Simulation summary

PET-OMAD-S (machine-learned potential) gives Ga1 Pd1 Zr1 (space group #194) a shear modulus (Hill average) of 48.12 GPa, a Young's modulus (Hill average) of 128.5 GPa, an elastic constant C11 of 239.1 GPa, an elastic constant C12 of 102.6 GPa, an elastic constant C13 of 96.54 GPa and an elastic constant C33 of 142.2 GPa. SevenNet-0 (machine-learned potential) predicts that C1 Cu1 In1 Tb2 (space group #123) has a shear modulus (Hill average) of 29.35 GPa, a Young's modulus (Hill average) of 79.04 GPa, an elastic constant C11 of 148.1 GPa, an elastic constant C12 of 48.81 GPa, an elastic constant C13 of 59.00 GPa and an elastic constant C33 of 144.1 GPa. PET-OMAD-S (machine-learned potential) gives Rb1 S1 Sc1 Se1 (space group #7) (2 + 2 superlattice) a shear modulus (Hill average) of 26.42 GPa, a Young's modulus (Hill average) of 66.16 GPa, a Poisson's ratio (Hill average) of 0.252, a longitudinal speed of sound in a polycrystal of 4.470 km/s, a transverse speed of sound in a polycrystal of 2.573 km/s and an elastic Debye temperature of 290.5 K. PET-OMat-S (machine-learned potential) predicts that Ba4 Ge1 P1 (space group #123) has a shear modulus (Hill average) of 5.23 GPa, a Young's modulus (Hill average) of 14.63 GPa, an elastic constant C11 of 31.84 GPa, an elastic constant C12 of 28.00 GPa, an elastic constant C13 of 11.90 GPa and an elastic constant C33 of 48.21 GPa. SevenNet-l3i5 (machine-learned potential) gives Cr2 Nb1 Ta1 V2 (space group #115) (2 + 2 superlattice) a shear modulus (Hill average) of 47.44 GPa, a Young's modulus (Hill average) of 132.6 GPa, a Poisson's ratio (Hill average) of 0.397, a longitudinal speed of sound in a polycrystal of 5.521 km/s, a transverse speed of sound in a polycrystal of 2.282 km/s and an elastic Debye temperature of 314.8 K. EAM (force field) gives Cu3 Ni3 Ti4 (space group #65) (1 + 1 superlattice) (remark: doubtful: it relaxed to a cell whose proportions differ from the given one's by over 8%) a shear modulus (Hill average) of 36.52 GPa, a Young's modulus (Hill average) of 99.42 GPa, a Poisson's ratio (Hill average) of 0.361, a longitudinal speed of sound in a polycrystal of 5.011 km/s, a transverse speed of sound in a polycrystal of 2.337 km/s and an elastic Debye temperature of 326.2 K. SevenNet-0 (machine-learned potential) predicts that Hf3 Ir2 Ru4 Zr3 (space group #51) (2 + 2 superlattice) has a shear modulus (Hill average) of 18.96 GPa, a Young's modulus (Hill average) of 55.04 GPa, a Poisson's ratio (Hill average) of 0.452, a longitudinal speed of sound in a polycrystal of 4.133 km/s, a transverse speed of sound in a polycrystal of 1.229 km/s and an elastic Debye temperature of 160.3 K. HSE06 gives wurtzite cadmium sulfide a shear modulus (Hill average) of 18.66 GPa, a Young's modulus (Hill average) of 50.72 GPa, an elastic constant C11 of 86.33 GPa, an elastic constant C12 of 50.27 GPa, an elastic constant C13 of 42.71 GPa and an elastic constant C33 of 94.77 GPa. In the lab, it shows a shear modulus of 15 GPa (hexagonal, 293 K, polycrystal average from single-crystal data), a Young's modulus of 45 GPa, a C11 of 83.1 GPa (wurtzite), a C12 of 52.08 GPa (wurtzite, single crystal, 300 K, adiabatic), a C13 of 46.3 GPa (wurtzite) and a C33 of 93.79 GPa (hexagonal, single crystal). MACE-MPA-0 (machine-learned potential) gives Cl1 I1 O4 Pb1 Sb2 Sn1 (space group #8) (2 + 2 superlattice) a shear modulus (Hill average) of 15.76 GPa, a Young's modulus (Hill average) of 40.97 GPa, a Poisson's ratio (Hill average) of 0.300, a longitudinal speed of sound in a polycrystal of 2.990 km/s, a transverse speed of sound in a polycrystal of 1.599 km/s and an elastic Debye temperature of 191.4 K. PET-OMAD-S (machine-learned potential) gives Hf2 In1 Mg1 (space group #123) a shear modulus (Hill average) of 39.48 GPa, a Young's modulus (Hill average) of 102.3 GPa, an elastic constant C11 of 111.5 GPa, an elastic constant C12 of 69.40 GPa, an elastic constant C13 of 68.21 GPa and an elastic constant C33 of 118.6 GPa. PET-OMAD-S (machine-learned potential) gives AlB2-type NbB2 (space group P6/mmm) a shear modulus (Hill average) of 184.2 GPa, a Young's modulus (Hill average) of 444.6 GPa, an elastic constant C11 of 523.3 GPa, an elastic constant C12 of 99.27 GPa, an elastic constant C13 of 175.3 GPa and an elastic constant C33 of 344.8 GPa. Experimentally, NbB2 (P6/mmm) has a Young's modulus of 637 GPa (298 K). PET-OMAD-S (machine-learned potential) gives MgCdTeSe (space group P4/mmm) (1 + 1 superlattice) a shear modulus (Hill average) of 30.21 GPa, a Young's modulus (Hill average) of 77.59 GPa, an elastic constant C11 of 94.95 GPa, an elastic constant C12 of 48.00 GPa, an elastic constant C13 of 32.79 GPa and an elastic constant C33 of 123.3 GPa. PET-MAD-S 1.6 (machine-learned potential) predicts that Na1 Sb1 Sr1 (space group #216) has a shear modulus (Hill average) of 14.59 GPa, a Young's modulus (Hill average) of 36.91 GPa, an elastic constant C11 of 49.08 GPa, an elastic constant C12 of 14.75 GPa, an elastic constant C44 of 13.08 GPa and a highest zone-centre vibration of the computed cell of 144.8 cm⁻¹. MACE-MPA-0 (machine-learned potential) predicts that CoIrPt2Cu2 (space group C2/m) (1 + 1 superlattice) has a shear modulus (Hill average) of 86.37 GPa, a Young's modulus (Hill average) of 229.0 GPa, a highest zone-centre vibration of the computed cell of 224.9 cm⁻¹, a Poisson's ratio (Hill average) of 0.326, a longitudinal speed of sound in a polycrystal of 4.637 km/s and a transverse speed of sound in a polycrystal of 2.359 km/s. rigid-ion Morse (force field) predicts that BaSrO2 (space group P-6m2) (1 + 1 superlattice) has a shear modulus (Hill average) of 30.95 GPa, a Young's modulus (Hill average) of 79.84 GPa, a Poisson's ratio (Hill average) of 0.290, a longitudinal speed of sound in a polycrystal of 4.307 km/s, a transverse speed of sound in a polycrystal of 2.344 km/s and an elastic Debye temperature of 292.1 K. PET-OMat-S (machine-learned potential) gives Y2CrFeIn (space group Pmmm) (1 + 1 superlattice) a shear modulus (Hill average) of 28.57 GPa, a Young's modulus (Hill average) of 73.86 GPa, a Poisson's ratio (Hill average) of 0.293, a longitudinal speed of sound in a polycrystal of 3.986 km/s, a transverse speed of sound in a polycrystal of 2.158 km/s and an elastic Debye temperature of 257.1 K. PBEsol+D3(BJ) gives rock-salt magnesium oxide a shear modulus (Hill average) of 136.3 GPa, a Young's modulus (Hill average) of 322.1 GPa, an elastic constant C11 of 329.0 GPa, an elastic constant C12 of 88.27 GPa, an elastic constant C44 of 148.1 GPa and a Poisson's ratio (Hill average) of 0.181. Experiment gives it a shear modulus of 130.8 GPa (periclase, 298 K), a Young's modulus of 300 GPa (cubic, polycrystal, 293 K), a C11 of 296 GPa (single crystal, 298 K), a C12 of 96 GPa, a C44 of 155.8 GPa (cubic, single crystal, 298 K) and a Poisson's ratio of 0.18 (295 K, Voigt-Reuss-Hill average of measured elastic constants). PBEsol gives Fe3 Ni1 Pd2 Pt2 (space group #129) (2 + 2 superlattice) a shear modulus (Hill average) of 99.05 GPa, a Young's modulus (Hill average) of 258.0 GPa, a Poisson's ratio (Hill average) of 0.303, a longitudinal speed of sound in a polycrystal of 5.177 km/s, a transverse speed of sound in a polycrystal of 2.755 km/s and an elastic Debye temperature of 387.9 K. r2SCAN predicts that ordered Cr$_{2}$As$_{0.5}$P$_{0.5}$ (space group #129) (2 + 2 superlattice) (remark: not the ground state; doubtful) has a shear modulus (Hill average) of 57.82 GPa, a Young's modulus (Hill average) of 141.8 GPa, an orbital moment of the most magnetic element of -0.006 μB, a Poisson's ratio (Hill average) of 0.226, a longitudinal speed of sound in a polycrystal of 5.430 km/s and a transverse speed of sound in a polycrystal of 3.229 km/s. SevenNet-0+D3(BJ) (machine-learned potential) gives H1 Nb1 S1 Se1 (space group #160) (2 + 2 superlattice) a shear modulus (Hill average) of 19.61 GPa, a Young's modulus (Hill average) of 54.02 GPa, an elastic constant C11 of 206.6 GPa, an elastic constant C12 of 162.1 GPa, an elastic constant C13 of 18.30 GPa and an elastic constant C33 of 58.54 GPa. MACE-MPA-0 (machine-learned potential) gives V4InGaC2 (space group P-3m1) (2 + 2 superlattice) a shear modulus (Hill average) of 83.82 GPa, a Young's modulus (Hill average) of 215.5 GPa, a Poisson's ratio (Hill average) of 0.285, a longitudinal speed of sound in a polycrystal of 6.429 km/s, a transverse speed of sound in a polycrystal of 3.523 km/s and an elastic Debye temperature of 501.6 K. PET-OMat-S (machine-learned potential) predicts that Fe4PtNi (space group P6/mmm) has a shear modulus (Hill average) of 89.29 GPa, a Young's modulus (Hill average) of 245.8 GPa, an elastic constant C11 of 500.1 GPa, an elastic constant C12 of 251.3 GPa, an elastic constant C13 of 232.3 GPa and an elastic constant C33 of 561.1 GPa. MEAM (force field) gives Fe1 Mn1 Ni2 (space group #51) (2 + 2 superlattice) (remark: not the ground state) a shear modulus (Hill average) of 66.39 GPa, a Young's modulus (Hill average) of 176.1 GPa, a Poisson's ratio (Hill average) of 0.326, a longitudinal speed of sound in a polycrystal of 5.615 km/s, a transverse speed of sound in a polycrystal of 2.851 km/s and an elastic Debye temperature of 420.3 K. PET-OMAD-S (machine-learned potential) gives C1 Ga1 La1 Sc1 Y1 (space group #47) (1 + 1 superlattice) a shear modulus (Hill average) of 48.64 GPa, a Young's modulus (Hill average) of 119.9 GPa, a highest zone-centre vibration of the computed cell of 332.7 cm⁻¹, a Poisson's ratio (Hill average) of 0.232, a longitudinal speed of sound in a polycrystal of 5.143 km/s and a transverse speed of sound in a polycrystal of 3.038 km/s.